DFT results

When a neutral H-site vacancy (VH) (site 2 of 3) in tetragonal LiYB4H16 (space group P-42m) (simulation box of 44 atoms) is calculated with rev-vdW-DF2, the net spin magnetization integrated over the cell is 0.999 Bohr magnetons and the largest local spin magnetic moment μ_spin is 0.288 Bohr magnetons. We ran r2SCAN on a neutral Mg self-interstitial (Mg_i) in hexagonal Mg3RuRh2Sn3 (space group P-62m) (simulation box of 27 atoms) and found that its mean density of states in a window of roughly ±0.4 eV centred on EF is 0.404 states/eV per atom. We ran SOGGA on a Cl-for-Te substitution (ClTe) (site 2 of 2) in triclinic Ga8Te2Se5S (space group P1) (substituted fraction x = 1/4) (remark: doubtful: it includes the strain energy of another functional's geometry) and found that its energy of substitution is -0.25 eV. When monoclinic Zr2NiGe2 (space group C2/m) is calculated with r2SCAN, the lattice parameter a is 9.901 Å, the lattice constant b is 3.958 Å, the unit-cell parameter c is 9.695 Å, the ρ_calc is 7.616 g/cm³, the mean nearest-neighbor separation is 2.509 Å and the ∠(a, c) of the conventional cell is 117.5 °. In the lab, MgTiO3 (R-3) shows a volume of 10.26 Å³/atom (diffraction). We ran r2SCAN+D3(BJ) on LiNbO3-type MgTiO3 and found that its volume per atom is 10.1 Å³/atom. We ran r2SCAN on a neutral Mg-site vacancy (VMg) (site 3 of 3) in tetragonal SrMg6Sn2 (space group P4/mmm) (36-atom supercell, elemental reference states) and found that its energy of formation is 0.90 eV. We ran PET-OMat-S (machine-learned potential) on orthorhombic Ca6Ir6AlGa2 (space group Immm) and found that its GH is 38.37 GPa, its E_Hill is 100.8 GPa, its highest Γ-point phonon frequency of the simulation cell is 359.6 cm⁻¹, its ΔH_mix relative to Ca2Ir2Ga (Immm) and Ca2Ir2Al (Immm) is -0.299 meV/atom, its Poisson's ratio (Voigt–Reuss–Hill average) is 0.313 and its vL (polycrystal) is 4.123 km/s. When MgCd3Te4 (space group I-42m) is calculated with HSE06, the computed largest Eg near the Fermi energy is 1.984 eV and the computed HOMO-LUMO gap is 1.984 eV. When monoclinic WSnS4 (space group C2/m) is calculated with r2SCAN+D3(BJ), the formation energy is -0.42 eV atom⁻¹. When monoclinic AgBS2(001) surface (space group C2/c) (11.6 Å thick) is calculated with HSE06, the electron affinity (EA) is 3.46 eV. When a Br-for-S substitution (BrS) (site 1 of 4) in monoclinic YInGeS4 (space group P2_1) (substituted fraction x = 1/16) is calculated with r2SCAN, the computed HOMO-LUMO gap is 0.514 eV. When Zr4C2TeSe (space group P-6m2) is calculated with r2SCAN, the formation energy is -1.25 eV atom⁻¹. When triclinic Sc3Si5 (space group P1) is calculated with r2SCAN, the lattice parameter a is 5.327 Å, the lattice constant b is 6.913 Å and the unit-cell parameter c is 8.430 Å. We ran HLE17 on a sheet of trigonal InGaTe2 (space group P3m1) (1-layer-thick film) and found that its computed bandgap is 1.56 eV. When Zn2Sn2P3Sb (space group C2) is calculated with GW (G0W0 from r2SCAN), the computed largest Eg near the Fermi energy is 0.875 eV and the computed HOMO-LUMO gap is 0.875 eV. We ran HSE06 on a Co-for-Bi substitution (Co_Bi) in tetragonal zircon BiVO4 (space group I4_1/amd) (doped with 12.5% cobalt) and found that its computed largest Eg near the Fermi energy is 2.406 eV, its computed HOMO-LUMO gap is 2.406 eV, its net spin magnetization integrated over the cell is 4 Bohr magnetons and its largest local spin magnetic moment μ_spin is 3.146 Bohr magnetons.